Simulation summary

As measured, FeRh (Pm-3m) has a volume of 13.41 Å³/atom (diffraction). Within SevenNet-0 (machine-learned potential), FeRh in Pmma (remark: not the ground state) is found to have a volume of 13.4 Å³ per atom. Measurements on unstrained Pd2Si (P-62m) find a volume of 13.94 Å³/atom (diffraction). hexagonal Pd2Si (biaxially strained by -1% in the (10-10) plane) was studied in DFT (r2SCAN), where its volume equals 14.0 Å³ per atom.